First-principles data

Co2Fe5 (space group No. 69), (001) biaxial strain, ε = +1.6%; DFT (PBEsol); a 2.833 angstrom; unit cell dimension b 4.025 angstrom; c-axis length 27.40 angstrom; crystallographic density D_x 8.440 g/cm³; mean nearest-neighbor separation 2.409 angstrom; distance from iron to the closest atom in its first coordination shell 2.405 angstrom
Hf3Al4C6 (space group No. 166), (0001) biaxial strain, ε = +1.5%; DFT (r2SCAN) (remark: doubtful: the k-mesh, or the interpolation on it, may be too coarse); density of states within about 0.4 eV of the Fermi energy 0.131 states/eV per atom
CdP2 (space group I4122), +4.5% shear strain between [110] and [001]; DFT (PBE); computed electronic band gap 0.65 eV [experiment: unstrained CdP2 (P43212): band gap = 2.06 eV (single crystal, 300 K)]
CdHgTe2 (space group P4/mmm), +1.5% uniaxial strain along [001]; DFT (r2SCAN); computed electronic band gap 0.00 eV